Computed values

## AgBiSiSe₄ (C2, No. 5), I4̄-ordered
PET-OMAD-S (machine-learned potential) results
volume: 26.4 Å³ per atom

## MnFe₄Co₄Ni (P4mm, No. 99), ε_[110] = -3%, uniaxial
DFT (PBEsol) results
volume: 10.5 Å³ per atom

## Ga₇Sb₃As₄ (R3m, No. 160)
r2SCAN meta-GGA results
volume: 25.3 Å³ per atom

## tetragonal zirconium oxysulfide (P4/nmm, No. 129)
r2SCAN meta-GGA results
volume: 13.8 Å³ per atom
experiment: ZrOS (P213): volume = 15.40 Å³/atom (diffraction)

## Ti₇Mo (P4/mmm, No. 123)
DFT (PBEsol) results
volume: 16.4 Å³ per atom

## C₄H₅F₂NO₂ (P2₁/c, No. 14), at p = 1.5 GPa
HSE06+D3(BJ) results
volume: 8.4 Å³ per atom
experiment: C4H5F2NO2 (P21/c) at ambient pressure: volume = 9.49 Å³/atom (293 K, diffraction)

## IrCu₁₅ (P6̄m2, No. 187)
HSE12s results
volume: 12.3 Å³ per atom

## Al₄N₃P (Cm, No. 8)
MACE-MPA-0 (machine-learned potential) results
volume: 12.9 Å³ per atom

## ordered GaTe₀.₆₂₅Se₀.₃₇₅ (Pm, No. 6), Pm-ordered, unlike-pair fraction 19%
rev-vdW-DF2 results
volume: 28.6 Å³ per atom

## NbTiN (P4/nmm, No. 129)
BEEF-vdW results
volume: 13.1 Å³ per atom

## RbAg₂AuSe₂ (C2/m, No. 12)
r2SCAN meta-GGA results
volume: 30.7 Å³ per atom

## SnPtS₂Te₂ (Imm2, No. 44)
r2SCAN meta-GGA results
volume: 26.7 Å³ per atom

## orthorhombic TiNiSi (Pnma)
r2SCAN meta-GGA results
volume: 13.0 Å³ per atom
experiment: volume = 13.19 Å³/atom (diffraction)

## AgZn₂GaO₄ (C2, No. 5)
SevenNet-0 (machine-learned potential) results
volume: 13.2 Å³ per atom

## CsRbAgSb (P2₁/m, No. 11)
r2SCAN meta-GGA results
volume: 40.2 Å³ per atom

## PbSiGe₂ (Amm2, No. 38)
r2SCAN meta-GGA results
volume: 26.1 Å³ per atom

## ZrMnZn₃Hg (R3m, No. 160), ε_[0001] = +0.8%, uniaxial
PET-OMat-S (machine-learned potential) results
volume: 17.2 Å³ per atom

## Cu7Pd2 (P-31m)
PET-OMat-S (machine-learned potential) results
volume: 12.7 Å³ per atom

## Y₂TaCo₂ (Immm, No. 71), biaxial ε∥ = +1.5%, (001) plane
SevenNet-0 (machine-learned potential) results
volume: 19.4 Å³ per atom

## SnMn₂F₆ (P3̄1m, No. 162)
r2SCAN meta-GGA results
volume: 15.0 Å³ per atom

## BaPtGe (P2₁3, No. 198), biaxial ε∥ = -1%, (001) plane
DFT (PBEsol) results
volume: 25.2 Å³ per atom
experiment: unstrained BaPtGe (P213): volume = 25.59 Å³/atom (diffraction)

## MgIrSn2 (Cmcm)
r2SCAN meta-GGA results
volume: 20.4 Å³ per atom

## ordered WAl₀.₅In₀.₅S₄ (Cm, No. 8)
PET-OMAD-S (machine-learned potential) results
volume: 19.0 Å³ per atom

## sulfur (S) (P4₂/mnm, No. 136), at p = 4 GPa
rev-vdW-DF2 results
volume: 19.7 Å³ per atom
experiment: S (Fddd) at ambient pressure: volume = 26.15 Å³/atom (293 K, diffraction)